Simulation summary

According to r2SCAN+rVV10, Th3GeSe2 [Immm] has a volume of 27 Å³ per atom.
According to r²SCAN, monoclinic Pd$_{2}$Rh$_{2}$Hf$_{3}$ [C2/m] has a volume of 17 Å³ per atom.
At the r2SCAN+rVV10 level, monoclinic Bi$_{2}$AcRb$_{3}$S$_{6}$ [C2/m] shows a volume of 30 Å³ per atom.
According to r²SCAN, InAlF4 [I4/mcm] has a volume of 14 Å³ per atom.
At the r²SCAN level, monoclinic ThK$_{3}$F$_{7}$ [Cm] shows a volume of 20 Å³ per atom.
According to r²SCAN, trigonal LuCa$_{2}$Se$_{3}$ [P$\bar{3}$m1] has a volume of 24 Å³ per atom.
At the r²SCAN level, tetragonal Zn$_{4}$Au$_{4}$Cu [I4/mmm] shows a volume of 15 Å³ per atom.
According to r2SCAN+U, Cd2Cr2O7 [P-1] has a volume of 13 Å³ per atom.
According to r2SCAN+rVV10, monoclinic C$_{10}$H$_{6}$N$_{2}$O$_{4}$Se$_{2}$ [P2$_{1}$/c] has a volume of 12 Å³ per atom. In experiments on C10H6N2O4Se2 (P21/c), the volume is 12.38 Å³/atom (293 K, diffraction).
According to r²SCAN, tetragonal GaAu$_{12}$Mg$_{3}$ [P4/mmm] has a volume of 17 Å³ per atom.
According to r²SCAN, orthorhombic Ru$_{2}$Sc$_{3}$Ge$_{3}$ [Cmcm] has a volume of 18 Å³ per atom.
According to r2SCAN+rVV10, monoclinic C$_{8}$H$_{12}$CuN$_{2}$O$_{8}$S$_{2}$ [P2$_{1}$/c] has a volume of 10 Å³ per atom.
At the r²SCAN level, orthorhombic ZnCu$_{6}$Pt$_{5}$ [Immm] shows a volume of 13 Å³ per atom.
At the r²SCAN level, rhombohedral Zn$_{2}$SrLi$_{2}$Ge$_{2}$ [R$\bar{3}$m] shows a volume of 19 Å³ per atom.
According to r²SCAN, tetragonal Ir$_{5}$Fe$_{4}$V$_{4}$ [I4/m] has a volume of 13 Å³ per atom.
At the r²SCAN level, orthorhombic Fe$_{2}$LaGeN [Cmcm] shows a volume of 16 Å³ per atom.
At the r²SCAN level, Ce5Si4 [P41212] shows a volume of 26 Å³ per atom.
At the r²SCAN level, hexagonal Al$_{12}$Pt$_{7}$Ca$_{2}$ [P$\bar{6}$] shows a volume of 17 Å³ per atom.
At the r²SCAN level, Zn2Sn [Cmcm] shows a volume of 19 Å³ per atom.
According to r2SCAN+rVV10, K2Ba3I8 [C2/m] has a volume of 54 Å³ per atom.
At the r²SCAN level, monoclinic Cu$_{5}$Pt$_{2}$ [C2/m] shows a volume of 13 Å³ per atom.
According to r²SCAN, Cr2Rh5Ir [Pbam] has a volume of 14 Å³ per atom.
According to r2SCAN+rVV10, triclinic PaRbCl$_{14}$ [P1] has a volume of 29 Å³ per atom.
At the r²SCAN level, LaIr2In5 [Immm] shows a volume of 23 Å³ per atom.